Computed values

InAu₂ in No. 38 by vdW-DF → formation energy -0.06 eV per atom
Sn₃Se₅S, atomically thin sheet by HSE06 → computed band gap 1.56 eV
Zn₂Hg₃CdTe₆ in No. 156 by PBEsol → volume 32.3 Å³ per atom
GaSb, +3% uniaxial strain along [110] by PBE → lowest optical phonon at the zone centre (negative if imaginary) 201.5 cm⁻¹
TaScBa₂O₆ in No. 25, -3% biaxial strain in the (010) plane by PBEsol (remark: doubtful) → static dielectric constant 74.6
AlGa₃P₄ in No. 38, -1.5% biaxial strain in the (001) plane by PBEsol → lattice constant a 3.794 Å, lattice constant b 7.586 Å, lattice constant c 11.04 Å, density 3.765 g/cm³, mean distance to the nearest neighbour 2.344 Å, shortest distance from Al to its first shell of neighbours 2.347 Å
fluorite MgF₂ by PET-MAD-S 1.6+D3(BJ) (machine-learned potential) → volume 9.8 Å³ per atom [experiment: MgF2 (P42/mnm): volume = 10.87 Å³/atom (diffraction)]
TaHfC₂ in No. 12, C2/m order by r2SCAN → formation energy -0.98 eV per atom
WTaCN in No. 25, on the lattice of TaNbCN by rVV10 → density of states within about 0.2 eV of the Fermi level 0.134 states/eV per atom
Ni4GeSi3 in Pm, +1.6% uniaxial strain along [001] by PBE → density of states within about 0.2 eV of the Fermi level 0.319 states/eV per atom, energy relative to the unstrained cell 1.069 meV/atom, uniaxial stress, positive in tension 1.476 GPa
Sn₂Cu₃Ni₃ in No. 160, at 4.5 GPa by MACE-MPA-0 (machine-learned potential) → volume 13.2 Å³ per atom
Hf₂PbSiO₈ in No. 3 by HSE06@PBE → computed smallest direct gap 3.588 eV
Al₂RhRu in No. 123, -2% uniaxial strain along [110] by PBE (remark: without LO-TO splitting) → highest zone-center phonon frequency 371 cm⁻¹
HgMn in No. 221, on the lattice of MnZn by PBE → density of states within about 0.2 eV of the Fermi level 0.775 states/eV per atom, mean Fermi velocity 2.807 10⁵ m/s, spin polarisation near the Fermi level -48.03 %, largest spin moment on one atom 2.658 μB
Cr₄Mn₇MgO₁₆ in No. 5 by PBE+U → volume 11.4 Å³ per atom
C15 Cr₂Nb, +3% biaxial strain in the (001) plane, other dimensions held by PBE → density of states within about 0.2 eV of the Fermi level 1.147 states/eV per atom, energy relative to the unstrained cell 33.77 meV/atom, mean in-plane stress, positive in tension 12.84 GPa
ZnPt₃O₆ in No. 65, +1.5% uniaxial strain along [100] by PET-OMat-S (machine-learned potential) → volume 11.7 Å³ per atom
Ni₆ZrSi₆ in No. 191, +0.75% uniaxial strain along [0001] by LDA → density of states within about 0.4 eV of the Fermi level 0.575 states/eV per atom
1T-HfSe₂, +1.5% shear strain between [11-20] and [0001] by r²SCAN+rVV10 → computed band gap 0.79 eV [experiment: unstrained HfSe2 (P-3m1): band gap = 1.1 eV]
TiHfN in No. 65, -1% uniaxial strain along [010] by LDA → density of states within about 0.2 eV of the Fermi level 0.464 states/eV per atom
SnInAu in No. 156 by PBEsol → computed band gap 0.00 eV
AlH3 in Cmcm by PBE → density 1.248 g/cm³, mean distance to the nearest neighbour 1.721 Å, lattice constant a 6.527 Å, lattice constant b 11.12 Å, lattice constant c 6.599 Å, mean distance from the H site to its 2 nearest neighbours 1.722 Å [experiment: a = 6.47, b = 11.117, c = 6.562 Å (powder neutron diffraction, on the paper's own axes); AlH3 (α, R-3c): density = 1.477 g/cm³]
MoCrO₆ in No. 99 by SevenNet-0 (machine-learned potential) → volume 14.9 Å³ per atom
Sc₂Sb₂SeTe₅ in No. 8 by PBE+D3(BJ) → formation energy -0.69 eV per atom
Li2MgBi in P4/mmm by PBE+D3(BJ) → density of states within about 0.2 eV of the Fermi level 0.239 states/eV per atom, mean Fermi velocity 8.394 10⁵ m/s
V₃Nb₂Ta₂N₇ in No. 12, -1.2% biaxial strain in the (001) plane by r2SCAN → longest distance from N to its first shell of neighbours 2.262 Å, strain normal to the (001) plane 1.265 %
HfTaVC₃ in No. 156 by LDA (VWN) → density of states within about 0.2 eV of the Fermi level 0.286 states/eV per atom
Ti₃Sr₂BaO₉ in No. 164 by LDA+U → mean electron effective mass 0.60 electron masses
L10 PdZn in P4/mmm, +2% uniaxial strain along [100], other dimensions held by PBEsol → density of states within about 0.2 eV of the Fermi level 0.228 states/eV per atom, mean Fermi velocity 10.28 10⁵ m/s, energy relative to the unstrained cell 4.055 meV/atom, uniaxial stress, positive in tension 4.805 GPa
CdPbSeTe in No. 160, -0.8% uniaxial strain along [0001] by r2SCAN → volume 28.6 Å³ per atom
AlZnEuP₂ in No. 10 by PBE → largest spin moment on one atom 6.553 μB, energy relative to the P21/m order -2.480 meV/atom
Ni₅Co₃Si₃Ge in No. 6 by PBE → density of states within about 0.4 eV of the Fermi level 0.628 states/eV per atom